We ran DFT (r2SCAN) on In4Al2As5Sb (Cm) (+2% biaxial strain in the (100) plane) and found that its average volume per atom is 28.3 Å³ per atom.

When tetragonal InAlP₂ (No. 115) ((001) biaxial strain, ε_∥ = -1.5%, ε_⊥ = 0) is calculated with GFN1-xTB (tight binding), the strain energy per atom is 5.384 meV per atom and the mean in-plane stress σ_∥ (positive = tensile) is -2.514 GPa.

We ran PET-OMAD-S (machine-learned potential) on cubic Lu₃ZrP₄ (No. 221) and found that its longitudinal wave velocity of the polycrystalline aggregate is 4.352 km/s, its aggregate shear-wave velocity V_S is 2.425 km/s and its elastic-constant Debye temperature T_D is 299.1 K.

We ran r²SCAN+D4 on monoclinic MgZnCl₄ (No. 12) (ε_biax = -1.6% in the (100) plane) (remark: doubtful: it includes the strain energy of another functional's geometry) and found that its strain energy per atom is 3.122 meV per atom.

We ran DFT (PBE) on trigonal Co₂Ag₂AlAs (No. 156) (+3% strain applied along the [0001] axis) and found that its avg. transverse strain ε_T is -0.737 %.

When monoclinic AlB₄N₅ (No. 8) is calculated with rev-vdW-DF2 (remark: without LO-TO splitting), the top zone-centre optical mode is 1457 cm-1.

When monoclinic WCrGa₈ (No. 12) is calculated with PET-OMat-S (machine-learned potential) (remark: without LO-TO splitting), the top zone-centre optical mode is 208 cm-1.

When tetragonal SnHg₃S₄ (No. 123) is calculated with PW91, the calculated E_g is 0.00 eV.

When Cs4ZrSnI12 (R-3m) (+2.25% biaxial strain in the (11-20) plane) is calculated with DFT (PBE), the average volume per atom is 49.9 Å³ per atom.

We ran DFT (PBEsol) on SiAl5 (C2/m) and found that its average volume per atom is 15.8 Å³ per atom.

We ran hybrid DFT (HSE06) on wurtzite InN (P63mc) and found that its calculated lowest direct bandgap is 0.734 eV. When it is measured, the band gap is 0.7 eV (photoluminescence).

When trigonal YAl₃Ga₂N₆ (No. 156) is calculated with DFT (PBEsol), the average volume per atom is 9.6 Å³ per atom.